[r²SCAN] YCoSi (P4/nmm, no. 129): E_form = -0.7 eV/atom
[r²SCAN] Sr2ZnWO6 (I4/m), (110) surface: surface energy σ = 1.1 J m⁻²
[r2SCAN for the defects, against the other code's G0W0 band edges] delafossite LuAgO2: p-type limit of EF − EV(G0W0) = 0.41 eV, E_CBM(G0W0) − EF at the n-type doping limit = 1.44 eV
[r2SCAN+rVV10] Bi3In3S8 (R-3m, no. 166), (0001) slab: work function Φ = 4.8 eV
[HSE] Ag16In7B8AsS32 (I-4): calculated Eg^SOC = 1.73 eV, mass density = 4.75 g/cc, decomposition energy ΔEd (compound minus competing phases) = 51 meV atom⁻¹
[r²SCAN] C14 YMg2 (P63/mmc): E_form = -0.1 eV/atom [experimental value: formation enthalpy = -36.01 kJ/mol, or -0.1244 eV/atom (calorimetry)]
[an optimally tuned hybrid (PBE-based, with a spin-orbit correction)] SrCa4O5 (C2/m, no. 12): calculated band gap indirectness (E_dir − Eg) from the optimally tuned hybrid = 0.33 eV
[r2SCAN+rVV10] Cd4Te2SeS (I-42m): volume = 30 Å3/atom
[HSE] TlPt2S3 (P-3m1, no. 164): net magnetic moment μ = 0.0 μB/atom
[r²SCAN] ZrTi5C6 (C2/m, no. 12), (131) slab: molecular H2O adsorption energy (DFT, r2SCAN) = -0.74 eV
[r²SCAN] HfCu2 (I4/mmm, no. 139), (001) slab: work function Φ = 4.8 eV
[r2SCAN+rVV10] Mg3In2Se6 (R-3m, no. 166): mass density = 4.77 g/cc, decomposition energy ΔEd (compound minus competing phases) = 13 meV atom⁻¹, atomization energy per atom = 3.56 eV/atom
[r2SCAN+rVV10] rock-salt ScN (Fm-3m, no. 225), spin polarization neglected: volume = 11 Å3/atom [experimental value: ScN (Fm-3m): volume = 10.94 Å³/atom (diffraction)]
[r2SCAN+rVV10] Pm2InTe (Cmcm, no. 63): E_form = -1.2 eV/atom
[r2SCAN+rVV10] Sc3NiSi3 (C2/m, no. 12): net magnetic moment μ = 0.0 μB/atom
[r²SCAN] Co4AlSi3 (R3, no. 146), (11-20) slab: surface energy σ = 2.3 J m⁻²
[r²SCAN] Li3TaO4 (P2/c, no. 13), neutral Ta vacancy, Ta-rich conditions: E_f = 14.6 eV
[r2SCAN+rVV10] SrScBi (I4/mmm) (remark: the magnetic order is undecided): largest site-resolved magnetic moment = 0.55 μB, saturation magnetization = 0.10 T, absolute DOS spin polarization at EF = 56 %, energy change from FM to the most stable non-FM ordering = 2.7 meV per magnetic atom
[r²SCAN] Y5AuTe4 (I4/m, no. 87): mass density = 6.59 g/cc, decomposition energy ΔEd (compound minus competing phases) = 21 meV atom⁻¹, atomization energy per atom = 4.76 eV/atom, density of states at the Fermi level = 0.28 per eV per atom
[HSE] AgMgGaSe3 (Cm, no. 8): calculated Eg (direct) = 1.31 eV, mass density = 4.74 g/cc, decomposition energy ΔEd (compound minus competing phases) = 26 meV atom⁻¹
[r2SCAN+rVV10] Cu2GeSe2S (Cmc2_1, no. 36), (100) slab: IP = 4.9 eV
[r²SCAN] Ba4SnS5 (R-3m): r2SCAN high-frequency relative permittivity = 5.50
[r2SCANh] Mg24Al15AsN32 (P1, no. 1), spin polarization neglected: mass density = 3.23 g/cc
[r2SCAN+DMFT at 600 K with a fixed double counting, paramagnetic] ThCr2Si2-type LaCo2Si2, double counting: fixed, kelvin: 600: band gap of the paramagnetic state from DMFT = 0.0 eV